Calculated properties

## RbMnH$_{3}$ in P6$_{3}$/mmc, hexagonal
r²SCAN results
calculated least direct gap: 1.20 eV

## C$_{7}$H$_{6}$ClNO$_{5}$ in P2$_{1}$, monoclinic
HSE results
calculated least direct gap: 4.96 eV
calculated band gap with spin-orbit coupling: 4.92 eV

## Tl$_{2}$FePu$_{3}$O$_{12}$ in C2/m, monoclinic
HSE results
calculated least direct gap: 2.12 eV

## C$_{7}$H$_{7}$BrOS in P2$_{1}$2$_{1}$2$_{1}$, orthorhombic
HSE results
calculated least direct gap: 4.65 eV
calculated band gap with spin-orbit coupling: 4.57 eV

## C$_{10}$H$_{10}$N$_{2}$O$_{4}$ in P$\bar{1}$, triclinic
r²SCAN+rVV10 results
calculated least direct gap: 3.22 eV

## Ag$_{2}$NiPdF$_{6}$ in P$\bar{1}$, triclinic
HSE results
calculated least direct gap: 2.99 eV

## TlNiPaS3 in Cmcm
r²SCAN results
calculated least direct gap: 0.66 eV
calculated band gap with spin-orbit coupling: 0.41 eV

## NaCrF6 in Pnma
HSE results
calculated least direct gap: 2.97 eV

## SrBiSe$_{3}$ in P2$_{1}$2$_{1}$2$_{1}$, orthorhombic
HSE results
calculated least direct gap: 0.94 eV

## C$_{4}$H$_{16}$Cl$_{6}$N$_{2}$Sn in Pnnm, orthorhombic
HSE results
calculated least direct gap: 4.28 eV
calculated band gap with spin-orbit coupling: 4.27 eV
calculated least direct gap with spin-orbit coupling: 4.27 eV

## C$_{16}$H$_{21}$BrO in P2$_{1}$, monoclinic
HSE results
calculated least direct gap: 4.62 eV
calculated band gap with spin-orbit coupling: 4.59 eV

## Sr(IO$_{3}$)$_{2}$ (strontium iodate) in P$\bar{1}$, triclinic
r²SCAN results
calculated least direct gap: 4.14 eV
calculated band gap with spin-orbit coupling: 3.99 eV

## ordered Ga$_{0.25}$Al$_{0.75}$N in Pm, monoclinic
GW (G0W0@r²SCAN) results
calculated least direct gap: 5.53 eV
quasiparticle weight at valence top: 0.80
quasiparticle weight at conduction bottom: 0.83
calculated band gap with spin-orbit coupling: 5.52 eV
calculated least direct gap with spin-orbit coupling: 5.52 eV
observed: Ga0.25Al0.75N (alloy, wurtzite, P63mc): band gap 5.25 eV (film, 300 K, deep-UV photoluminescence); Ga0.25Al0.75N (alloy, P63mc): band gap 5.2 eV (film, doped, 295 K, photoluminescence)

## C$_{12}$H$_{9}$BrO in Cc, monoclinic
HSE results
calculated least direct gap: 4.39 eV
calculated band gap with spin-orbit coupling: 4.36 eV

## TiSnTe$_{6}$ in C2/m, monoclinic
HSE results
calculated least direct gap: 0.81 eV
calculated band gap with spin-orbit coupling: 0.57 eV
calculated least direct gap with spin-orbit coupling: 0.63 eV

## B1 rubidium bromide
HSE results
calculated least direct gap: 5.53 eV
calculated band gap with spin-orbit coupling: 5.36 eV
calculated least direct gap with spin-orbit coupling: 5.36 eV
observed: band gap 7.4 eV (rocksalt)

## K$_{2}$NaIrO$_{6}$ in Fm$\bar{3}$m, cubic
r²SCAN results
calculated least direct gap: 0.48 eV
calculated band gap with spin-orbit coupling: 0.41 eV

## Bi$_{2}$ZrS$_{5}$ in Cmcm, orthorhombic
HSE results
calculated least direct gap: 2.03 eV
calculated band gap with spin-orbit coupling: 1.38 eV
calculated least direct gap with spin-orbit coupling: 1.56 eV

## C5H11NO2S in C2/c
HSE results
calculated least direct gap: 5.36 eV
calculated band gap with spin-orbit coupling: 5.03 eV

## Co$_{3}$VSe$_{2}$S$_{2}$ in Cmm2, orthorhombic
HSE results
calculated least direct gap: 1.78 eV

## Ra2AcIrO6 in C2/m
HSE results
calculated least direct gap: 1.31 eV

## C$_{2}$H$_{3}$CuN$_{4}$ in P2$_{1}$/c, monoclinic
HSE results
calculated least direct gap: 4.05 eV
calculated band gap with spin-orbit coupling: 4.01 eV

## CaZnTi2O6 in C2/c
r²SCAN results
calculated least direct gap: 3.90 eV

## Tl2Ag2HfSe4 in C2/m
HSE results
calculated least direct gap: 1.22 eV
calculated band gap with spin-orbit coupling: 0.97 eV
calculated least direct gap with spin-orbit coupling: 1.15 eV